{"formula": "rhombohedral F6UV", "sg": "R-3, no. 148", "xc": "r²SCAN+U", "largest atomic magnetic moment [Bohr magnetons]": 2.21, "saturation magnetization [T]": 0.46, "ferromagnetic stabilization energy relative to the lowest competing magnetic order [meV per magnetic atom]": 10}
{"formula": "NiAs-type CrSe", "sg": "P63/mmc", "xc": "r2SCAN", "largest atomic magnetic moment [Bohr magnetons]": 3.71, "saturation magnetization [T]": 1.21, "absolute spin polarisation at the Fermi level [%]": 100, "ferromagnetic stabilization energy relative to the lowest competing magnetic order [meV per magnetic atom]": 27, "experiment": "ordered moment = 2.9 μB (powder, for Cr, in the basal plane, neutron diffraction)"}
{"formula": "CrVMoO7", "sg": "R3", "xc": "r²SCAN+U", "largest atomic magnetic moment [Bohr magnetons]": 2.34, "saturation magnetization [T]": 0.00, "ferromagnetic stabilization energy relative to the lowest competing magnetic order [meV per magnetic atom]": -1}
{"formula": "monoclinic La2NiO6Pd", "sg": "P2_1/c, no. 14", "xc": "r2SCAN", "largest atomic magnetic moment [Bohr magnetons]": 1.48, "saturation magnetization [T]": 0.00, "ferromagnetic stabilization energy relative to the lowest competing magnetic order [meV per magnetic atom]": -28.8}
{"formula": "NbVO4", "sg": "I41md", "xc": "r²SCAN+rVV10", "largest atomic magnetic moment [Bohr magnetons]": 1.45, "saturation magnetization [T]": 0.36, "ferromagnetic stabilization energy relative to the lowest competing magnetic order [meV per magnetic atom]": 10}
{"formula": "tetragonal CdMn2S4", "sg": "I4_1/amd, no. 141", "xc": "r²SCAN+rVV10", "largest atomic magnetic moment [Bohr magnetons]": 3.62, "saturation magnetization [T]": 0.00, "ferromagnetic stabilization energy relative to the lowest competing magnetic order [meV per magnetic atom]": -39.4}
{"formula": "Ni5V2O10F2", "sg": "P1", "xc": "r²SCAN+rVV10", "largest atomic magnetic moment [Bohr magnetons]": 1.63, "saturation magnetization [T]": 0.00, "ferromagnetic stabilization energy relative to the lowest competing magnetic order [meV per magnetic atom]": -16.7}
{"formula": "cubic CaLiNi4", "sg": "F-43m, no. 216", "xc": "r2SCAN", "remark": "the magnetic order is undecided", "largest atomic magnetic moment [Bohr magnetons]": 0.31, "saturation magnetization [T]": 0.14, "absolute spin polarisation at the Fermi level [%]": 31, "ferromagnetic stabilization energy relative to the lowest competing magnetic order [meV per magnetic atom]": 2}
{"formula": "tetragonal Ba3Mo2Nb2O13", "sg": "I4/mmm, no. 139", "xc": "r2SCAN", "largest atomic magnetic moment [Bohr magnetons]": 0.29, "saturation magnetization [T]": 0.02, "absolute spin polarisation at the Fermi level [%]": 27, "ferromagnetic stabilization energy relative to the lowest competing magnetic order [meV per magnetic atom]": -22}
{"formula": "tetragonal AlLa3", "sg": "I-4, no. 82", "xc": "r2SCAN", "largest atomic magnetic moment [Bohr magnetons]": 0.11, "saturation magnetization [T]": 0.03, "absolute spin polarisation at the Fermi level [%]": 2, "ferromagnetic stabilization energy relative to the lowest competing magnetic order [meV per magnetic atom]": 11}
{"formula": "hexagonal CMnO3", "sg": "P6_322, no. 182", "xc": "r²SCAN+U", "largest atomic magnetic moment [Bohr magnetons]": 4.32, "saturation magnetization [T]": 0.00, "ferromagnetic stabilization energy relative to the lowest competing magnetic order [meV per magnetic atom]": -9.5, "experiment": "CMnO3 (calcite, R-3c): ordered moment = 5 μB (for Mn)"}
{"formula": "CaMnO2", "sg": "Fd-3m", "xc": "r²SCAN+U", "largest atomic magnetic moment [Bohr magnetons]": 4.32, "saturation magnetization [T]": 0.00, "ferromagnetic stabilization energy relative to the lowest competing magnetic order [meV per magnetic atom]": -11.8}